Computed values

Q: What does QSGW with the vertex give for sodium tetrafluoroaurate (NaAuF₄) (I4/mcm, no. 140)?
A: The Eg (QSGW with vertex corrections) is 7.17 eV and the minimum direct band gap from QSGW with vertex corrections is 7.17 eV.

Task: estimate the QSGW with the vertex result for Ag₂GeS₃ (Cmc2₁, no. 36).
Answer: Eg (QSGW with vertex corrections) 1.98 eV and minimum direct band gap from QSGW with vertex corrections 2.11 eV
In the lab, Ag2GeS3 (Cmc21) shows a band gap of 1.98 eV (optical absorption edge) and a smallest direct gap of 2.13 eV (powder, UV-vis diffuse reflectance).

Q: What does QSGW with the vertex give for Cu₂HgSiS₄ (I4̄, no. 82)?
A: The Eg (QSGW with vertex corrections) is 2.07 eV and the minimum direct band gap from QSGW with vertex corrections is 2.07 eV.

Task: estimate the QSGW with the vertex result for CaAlGeH (P3m1).
Answer: Eg (QSGW with vertex corrections) 1.32 eV and minimum direct band gap from QSGW with vertex corrections 1.97 eV

Q: What does QSGW with the vertex give for CaAlSiH (P3m1, no. 156)?
A: The Eg (QSGW with vertex corrections) is 1.18 eV and the minimum direct band gap from QSGW with vertex corrections is 1.80 eV.

Q: What does QSGW with the vertex give for potassium tetrafluoroborate (KBF₄) (R3m, no. 160)?
A: The Eg (QSGW with vertex corrections) is 14.74 eV and the minimum direct band gap from QSGW with vertex corrections is 14.92 eV.

Task: estimate the QSGW with the vertex result for Rb₂SnO₂F₂ (I4/mmm, no. 139).
Answer: Eg (QSGW with vertex corrections) 4.56 eV and minimum direct band gap from QSGW with vertex corrections 5.66 eV

Task: estimate the QSGW with the vertex result for LiZnN (F-43m).
Answer: Eg (QSGW with vertex corrections) 2.45 eV and minimum direct band gap from QSGW with vertex corrections 2.45 eV
Experiment gives LiZnN (F-43m) a band gap of 1.91 eV (at an unstated temperature) and a band gap of 1.98 eV (photoacoustic spectroscopy).

Task: estimate the QSGW with the vertex result for Rb₂LiYSb₂ (P4̄m2, no. 115).
Answer: Eg (QSGW with vertex corrections) 2.45 eV and minimum direct band gap from QSGW with vertex corrections 2.81 eV

Q: What does QSGW with the vertex give for Sr2IrH5 (I4mm)?
A: The Eg (QSGW with vertex corrections) is 1.87 eV and the minimum direct band gap from QSGW with vertex corrections is 1.87 eV.

Task: estimate the QSGW with the vertex result for AgGaTe2 (I-42d).
Answer: Eg (QSGW with vertex corrections) 1.49 eV and minimum direct band gap from QSGW with vertex corrections 1.49 eV
In the lab, it shows a band gap of 1.32 eV and a band gap of 1.32 eV (chalcopyrite, 300 K).

Task: estimate the QSGW with the vertex result for LiClO3 (P1).
Answer: Eg (QSGW with vertex corrections) 7.89 eV and minimum direct band gap from QSGW with vertex corrections 8.07 eV